MoIrZn (P4mm, tetragonal) was studied in r²SCAN, where its formation energy equals -0.21 eV per atom.
Sc₃Co₂Ga (P4/mmm, tetragonal) (-3.6% strain along [001], no Poisson relaxation) was studied in PET-OMat-S (machine-learned potential), where its lowest optical phonon at the zone centre (negative if imaginary) equals 99.91 cm⁻¹.
CsPd₂H (Fd3̄m, cubic) was studied in r²SCAN, where its mean electron effective mass equals 0.50 electron masses.
MgCd₂AsClI₂ (Pm, monoclinic) was studied in BEEF-vdW, where its mean electron effective mass equals 0.22 electron masses.
GdCuOSe (P4/nmm, tetragonal) (uniaxially strained by +2.25% along [100]) was studied in r²SCAN, where its largest spin moment on one atom equals 6.911 μB, its energy relative to the unstrained cell equals 3.874 meV/atom and its uniaxial stress, positive in tension equals 3.294 GPa.
Hg₃STe₂ (Cmc2₁, orthorhombic) was studied in PET-MAD-S 1.6 (machine-learned potential), where its formation energy equals -0.20 eV per atom.
Within r²SCAN, SnSi₅C₆ (C222, orthorhombic) (remark: without LO-TO splitting) is found to have a highest zone-center phonon frequency of 854 cm⁻¹.
SrCa₅O₆ (C2/m, monoclinic) (-1.5% biaxial strain parallel to (001), zero out-of-plane strain) was studied in G0W0+BSE, where its refractive index at 589 nm with excitons equals 1.940.
In₂NAs (P4̄m2, tetragonal) was studied in r²SCAN, where its volume equals 21.3 Å³ per atom.
Ag2Ge (P-1) was studied in PBEsol, where its density of states within about 0.4 eV of the Fermi level equals 0.337 states/eV per atom and its highest zone-centre vibration of the computed cell equals 155.4 cm⁻¹.
Within TM, Ta₄N₃ (I4/mmm, tetragonal) is found to have a density of states within about 0.2 eV of the Fermi level of 0.306 states/eV per atom.
Rb₃HCl₂ (P3̄m1, trigonal) was studied in PBEsol, where its mean electron effective mass equals 0.46 electron masses.
BaPtAlSn₂ (Imm2, orthorhombic) was studied in HSE06, where its volume equals 25.2 Å³ per atom.
Ba₃Bi₄O₉ (R32, rhombohedral) was studied in PBEsol, where its theoretical smallest direct gap equals 1.605 eV.
β-V₂O₅ (P2₁/m, monoclinic) was studied in LDA, where its volume equals 10.8 Å³ per atom. Experiment gives V2O5 (Pmmn) a volume of 12.65 Å³/atom (diffraction).
Ti₄MoWAl₆ (C2/m, monoclinic) was studied in HSE06, where its formation energy equals -0.35 eV per atom.
Within r²SCAN, inverse perovskite Sr₃PbO is found to have a lattice constant a of 5.167 Å, a density of 5.850 g/cm³, a mean distance to the nearest neighbour of 2.798 Å and a mean distance from O to its 6 nearest neighbours of 2.584 Å. When it is measured, a = 5.15 Å (diffraction).
LaHO₂ (P2₁/m, monoclinic) was studied in HSE12s, where its theoretical band gap equals 5.66 eV.
Within HSE06, Ag₂Cu₂TiS₄ (I4̄2m, tetragonal) is found to have a theoretical band gap of 2.53 eV.
Ag4TiTe4 (I-42m) (-1.5% biaxial strain in the (110) plane) was studied in PET-OMAD-S+D3(BJ) (machine-learned potential), where its volume equals 26.6 Å³ per atom.
Within HISS, SnCd₃Se₂Te₂ (R3m, rhombohedral) (fixed SnGe₃Se₂Te₂ cell) is found to have a theoretical band gap of 0.00 eV.
ordered CdSe₀.₅S₀.₅ (P3m1, trigonal) (superlattice, 1/1 stacking) was studied in PBEsol, where its highest zone-centre vibration of the computed cell equals 261.9 cm⁻¹.
Within SevenNet-l3i5 (machine-learned potential), Ni₈B₃C (P422, tetragonal) is found to have a bulk modulus of 255 GPa.
Within r²SCAN, SnGeSi (P3m1) (-1% biaxial strain in the (0001) plane) is found to have a strain normal to the (0001) plane of 0.421 %.
Al5Bi2AsSe3 (Pmm2) was studied in HSE06, where its energy of mixing from Al5As3Se3 and Al5Bi3Se3 in the Pmm2 structure equals 16.90 meV/atom.
Within r²SCAN, cubic CeO₂ (biaxially strained by -1% in the (001) plane) is found to have a volume of 13.2 Å³ per atom. In experiments on unstrained CeO2 (Fm-3m), the volume is 13.20 Å³/atom (diffraction).
Within PBEsol, Mg₃Zn₄Se₇ (R3, rhombohedral) is found to have a static dielectric constant of 8.9.
Within vdW-DF2, BaPt₃Ag₂ (P6/mmm, hexagonal) is found to have a volume of 23.2 Å³ per atom.
Within LAK, Pd2CuSn (Fmmm) is found to have a density of states within about 0.4 eV of the Fermi level of 0.369 states/eV per atom.
Bi₄SSe₃Te₂ (R3m, rhombohedral) was studied in EV93, where its hole mass (harmonic mean over directions) equals 0.546 m_e.
Y₂AlC (R3̄m, rhombohedral) was studied in HSE06, where its formation energy equals -0.36 eV per atom.
Within PBEsol, LaNi2Ga (R-3m) is found to have a bulk modulus of 93 GPa.